## Pb3YS4 (Pm-3m, #221)
PET-OMAD-S (machine-learned potential) results
bulk modulus: 62 GPa

## ZnCa2N2 (I4/mmm, #139), pressurized to 8 GPa
PBE results
volume: 15.0 Å³ per atom
experiment: ZnCa2N2 (I4/mmm) at ambient pressure: volume 16.26 Å³/atom (diffraction)

## rock-salt CaS (Fm-3m), -1.6% biaxial strain in the (111) plane
PBEsol results
lattice constant a: 5.594 Å
density: 2.739 g/cm³
mean distance to the nearest neighbour: 2.797 Å
shortest distance from S to its first shell of neighbours: 2.797 Å
longest distance from S to its first shell of neighbours: 2.797 Å
strain normal to the (111) plane: 1.166 %
experiment: unstrained CaS (Fm-3m): a = 5.69 Å (powder, X-ray diffraction); unstrained CaS (oldhamite, cubic, Fm-3m): density 2.59 g/cm³

## chalcopyrite AlCuTe2
PBEsol results
remark: without LO-TO splitting
highest zone-center phonon: 315 cm⁻¹

## B1 NaF, pressurized to 4.5 GPa
PBEsol results
lattice constant a: 4.513 Å
density: 3.035 g/cm³
mean distance to the nearest neighbour: 2.256 Å
shortest distance from Na to its first shell of neighbours: 2.256 Å
longest distance from Na to its first shell of neighbours: 2.256 Å
change in volume: -7.301 %
experiment: NaF (Fm-3m) at ambient pressure: a = 4.634 Å (powder, X-ray diffraction); NaF (villiaumite, cubic, Fm-3m) at ambient pressure: density 2.79 g/cm³

## ordered Sc0.25Al0.75N (P3m1, #156)
PBEsol results
lowest optical phonon at the zone centre (negative if imaginary): 119.4 cm⁻¹
mean lattice thermal conductivity at 300 K: 91.56 W/(m K)
lattice thermal conductivity across the c axis at 300 K: 115.5 W/(m K)
lattice thermal conductivity along the c axis at 300 K: 43.63 W/(m K)
mean lattice thermal conductivity at 300 K with a single isotope of each element: 91.63 W/(m K)

## rock-salt BaTe (Fm-3m)
PBE results
remark: without LO-TO splitting
highest zone-center phonon: 89 cm⁻¹

## 3C-Ag, pressurized to 9 GPa
PBEsol results
bulk modulus: 170 GPa
experiment: Ag (fcc, Fm-3m) at ambient pressure: bulk modulus 101 GPa (298 K)

## layered CoLiO2, +1.5% equibiaxial strain in (0001)
RPBE results
volume: 8.7 Å³ per atom
experiment: unstrained CoLiO2 (R-3m): volume 8.06 Å³/atom (diffraction)

## KRbTe (F-43m, #216)
PBEsol results
electron effective mass: 0.29 electron masses

## GaBP2 (R3m, #160)
PBE+D3(BJ) results
lowest optical phonon at the zone centre (negative if imaginary): 124.3 cm⁻¹

## 3C-SiC (F-43m, #216), +2.4% [110] uniaxial strain
MS2 results
theoretical smallest direct gap: 4.661 eV
experiment: unstrained SiC (3C, F-43m): smallest direct gap 6.0 eV (298 K)

## SnAgMg (F-43m, #216)
PBEsol results
elastic constant C44: 29.68 GPa
Poisson's ratio (Hill average): 0.332
longitudinal speed of sound in a polycrystal: 3.952 km/s
transverse speed of sound in a polycrystal: 1.983 km/s
elastic Debye temperature: 235.4 K

## marcasite-type RuAs2 (Pnnm, #58)
PBE results
volume: 17.2 Å³ per atom
experiment: volume 16.61 Å³/atom (diffraction)

## AlSrSiH (P3m1, #156), -2.25% equibiaxial strain in (0001)
PBEsol results
strain normal to the (0001) plane: 1.927 %

## antifluorite Rb2S (Fm-3m, #225)
r2SCAN+D4 results
electron effective mass: 0.36 electron masses

## cubic SrF2 (Fm-3m, #225), -1.6% equibiaxial strain in (001)
PET-OMat-S (machine-learned potential) results
volume: 16.5 Å³ per atom
experiment: unstrained SrF2 (Fm-3m): volume 16.26 Å³/atom (diffraction)

## antifluorite Na2O
PET-OMAD-S (machine-learned potential) results
Poisson's ratio (Hill average): 0.247
longitudinal speed of sound in a polycrystal: 6.061 km/s
transverse speed of sound in a polycrystal: 3.512 km/s
elastic Debye temperature: 479.4 K

## rock-salt TaC (Fm-3m), at 4 GPa
PBEsol results
electron-phonon coupling constant λ: 0.733
electrons' mean free path at 300 K: 5.025 nm
experiment: TaC (Fm-3m) at ambient pressure: electron–phonon coupling constant 0.62

## rhombohedral GaF3
PBEsol results
remark: without LO-TO splitting
highest zone-center phonon: 641 cm⁻¹

## ZnTe (F-43m, #216)
PBEsol results
volume: 28.0 Å³ per atom
experiment: volume 28.22 Å³/atom (diffraction)

## ilmenite-type MgGeO3 (R-3)
LDA results
formation energy: -2.50 eV per atom
experiment: MgGeO3 (phase not stated): formation enthalpy -1208.3 kJ/mol (298 K)

## cubic ReO3, +2.4% equibiaxial strain in (001)
PBEsol results
volume: 13.7 Å³ per atom
experiment: unstrained ReO3 (Pm-3m): volume 13.02 Å³/atom (diffraction)

## Li3Au (Fm-3m), +3% uniaxial strain along [001], other dimensions held
PET-OMAD-S (machine-learned potential) results
energy relative to the unstrained cell: 1.583 meV/atom
uniaxial stress, positive in tension: 1.090 GPa